FeLa2O6Ti (R-3, no. 148) by DFT-PBEsol => mean atomic volume 12 Å3/atom
CuAu-ordered AlGaN2 (P-4m2) by DFT (LDA) => mean atomic volume 11 Å3/atom
AlB5N4P2 (P3m1, no. 156) by DFT (LDA) => CBM effective mass 0.82 mₑ
α-scandium by DFT-PBE => mean atomic volume 25 Å3/atom [measured: volume = 25.00 Å³/atom (diffraction)]
Mo2NbTi (Imm2, no. 44), under uniaxial strain of -0.8% in the [100] direction by SCAN => D(E) averaged from about 0.2 eV below to about 0.2 eV above EF 0.805 states/eV per atom, average vF 4.409 10⁵ m/s
YSc2InN4 (I-4m2), +0.75% biaxial strain in the (001) plane by DFT-r2SCAN (remark: doubtful) => average high-frequency dielectric constant 8.908, static refractive index n(0) averaged over directions 2.985
Be12Pt (I4/mmm) by WC => D(E) averaged from about 0.4 eV below to about 0.4 eV above EF 0.149 states/eV per atom
theta-Al2O3 (C2/m), +4.5% uniaxial strain along [010] by DFT-PBE => first-shell Al bond distance (max.) 2.084 Å, mean transverse normal strain -1.001 %
corundum-type indium oxide (R-3c, no. 167), under biaxial strain of -1% in the (0001) plane by DFT-PBEsol => unit cell dimension a 5.452 Å, c lattice constant 14.68 Å, mass per unit volume 7.320 g/cm^3, mean nearest-neighbor separation 2.119 Å, minimum distance from In to its nearest neighbors 2.119 Å, first-shell In bond distance (max.) 2.248 Å [measured: unstrained In2O3 (R-3c): a = 5.483, c = 14.493 Å (powder XRD); unstrained In2O3 (corundum type, R-3c): density = 7.31 g/cm³ (calculated from cell)]
cubic perovskite lanthanum aluminate, under biaxial strain of +0.75% in the (001) plane by DFT-HSE06 => computed minimum direct band gap 4.934 eV [measured: unstrained LaAlO3 (perovskite, R-3c): band gap = 5.6 eV]
ordered SnS0.5Se1.5 (P3m1, no. 156) by PBE+D3(BJ) => formation energy from the elements -0.4 eV atom⁻¹
S3SeSnZr (P3m1, no. 156) by GW (G0W0 from PBE) => computed energy band gap 1.1 eV
WSSe, sheet, +0.75% biaxial strain in its plane by DFT-PBE (remark: doubtful) => CBM depth below vacuum 4.2 eV
CdPbS2 (Cm, no. 8), P = 1 GPa by B3PW91 (remark: doubtful: the run may have ended in a false, metastable or unconverged electronic or spin state) => computed energy band gap 0.0 eV
monoclinic ZrO2 (P21/c), +1.6% biaxial strain in the (100) plane, other dimensions held by rigid-ion Morse (force field) => strain energy per atom 10.62 meV/atom, mean biaxial stress (tension positive) 8.734 GPa
AlCu2Hf (P4mm, no. 99) by DFT-r2SCAN => formation energy from the elements -0.2 eV atom⁻¹
NiCu3 (I4/mmm) by DFT-PBE => computed energy band gap 0.0 eV [measured: Cu0.75Ni0.25 (alloy, Fm-3m): band gap = 0 eV (metallic, no gap)]
CoEu4Sn (F-43m, no. 216) by PBE+U => formation energy from the elements -0.1 eV atom⁻¹
ScPS4 (scandium thiophosphate) (I-4, no. 82) by DFT-PBEsol => frequency of the lowest Γ-point optical mode (negative values denote imaginary frequencies) 102.0 cm^-1
AlGaIn2N4 (I-4, no. 82), [100]–[001] shear strain: +4.5% by GFN1-xTB (tight binding) => strain energy per atom 4.630 meV/atom, stress in shear 2.257 GPa
ZrSi2O6 (C222) by DFT-r2SCAN => computed energy band gap 5.6 eV
α-nickel(II) sulfide, under uniaxial strain of -1.5% in the [1-100] direction by DFT-PBE => mean atomic volume 13 Å3/atom [measured: unstrained NiS (P63/mmc): volume = 13.60 Å³/atom (diffraction)]
gamma-nickel, ferromagnetic order by DFT-PBE => mean atomic volume 11 Å3/atom [measured: Ni (Fm-3m): volume = 10.94 Å³/atom (diffraction)]
D022 titanium trialuminide by rSCAN => mean atomic volume 16 Å3/atom